Calculated properties

r2SCAN+U run on cubic perovskite strontium chromite [Pm3̄m, no. 221] finished: calculated bandgap = 0.0 eV
r2SCAN+rVV10 run on monoclinic V₂Ta₃AgO₁₃ [Cm, no. 8] finished: calculated bandgap = 2.6 eV
DD-r2SCANH with spin-orbit coupling run on orthorhombic Ge₄TeSe₃ [Pmn2₁, no. 31] finished: calculated bandgap = 0.7 eV
r2SCAN run on Sr2MnTiO6 [P63/mmc] finished: calculated bandgap = 2.4 eV
r2SCANh run on monoclinic Mg₅HfNb₅O₂₁B [Cc, no. 9], spin-paired calculation finished: calculated bandgap = 4.6 eV
DD-RSH-CAM with spin-orbit coupling run on orthorhombic Hf₃CO₄ [Pnma, no. 62] finished: calculated bandgap = 1.1 eV
HSE06 run on tetragonal MgSrCl₄ [I4₁/a, no. 88] finished: calculated bandgap = 6.7 eV
r2SCAN run on tetragonal RhNiY₂Sb₂ [I4̄2d, no. 122] finished: calculated bandgap = 0.0 eV
HSE06 run on trigonal AgNaGeF₆ [P321, no. 150] finished: calculated bandgap = 4.6 eV
HSE06 run on MgSb2S4 [Pnma] finished: calculated bandgap = 2.0 eV
r2SCANh run on monoclinic Si₁₅BC₁₆ [Cm, no. 8] finished: calculated bandgap = 3.0 eV
HSE06 run on orthorhombic IrLaO₃ [Pnma, no. 62] finished: calculated bandgap = 2.3 eV
HSE06 run on chalcopyrite ZnGeAs2 [I-42d] finished: calculated bandgap = 1.0 eV [measured: band gap 1.15 eV]
HSE06 run on monoclinic Cu₂BaO₄ [C2/m, no. 12] finished: calculated bandgap = 2.9 eV
HSE06 run on In7Ga24SbO48 [P1] finished: calculated bandgap = 1.8 eV
HSEsol run on cubic Mg₂₆SiSe₂₇ [F4̄3m, no. 216] finished: calculated bandgap = 1.5 eV
HSE06 run on rhombohedral YRbO₂ [R3̄m, no. 166] finished: calculated bandgap = 5.2 eV
HSE06 run on orthorhombic magnesium scandium selenide (MgSc₂Se₄) [Pmma, no. 51] finished: calculated bandgap = 1.5 eV [measured: MgSc2Se4 (Fd-3m): optical gap 2.3 eV (a weak edge, below a stronger one near 2.8 eV, at 295 K, from a Tauc plot of absorption, on a powder)]
DD-RSH-CAM with spin-orbit coupling run on monoclinic CaTh₄As₆O₂₄ [C2, no. 5] finished: calculated bandgap = 7.6 eV
HSEsol run on tetragonal Al₂Ga₃Sc₄La₆BO₂₄ [I4̄, no. 82] finished: calculated bandgap = 4.6 eV
r2SCAN run on triclinic YLa₃Si₄O₁₃ [P1̄, no. 2] finished: calculated bandgap = 4.6 eV
HSE06 run on hexagonal lithium niobite (LiNbO₂) [P6̄m2, no. 187] finished: calculated bandgap = 2.5 eV
HSE06 run on orthorhombic CuTmO₂ [Pnnm, no. 58] (remark: 4f levels left out) finished: calculated bandgap = 3.4 eV
an optimally tuned hybrid with spin-orbit coupling run on orthorhombic zinc tetraborate (ZnB₄O₇) [Cmcm, no. 63] finished: calculated bandgap = 9.4 eV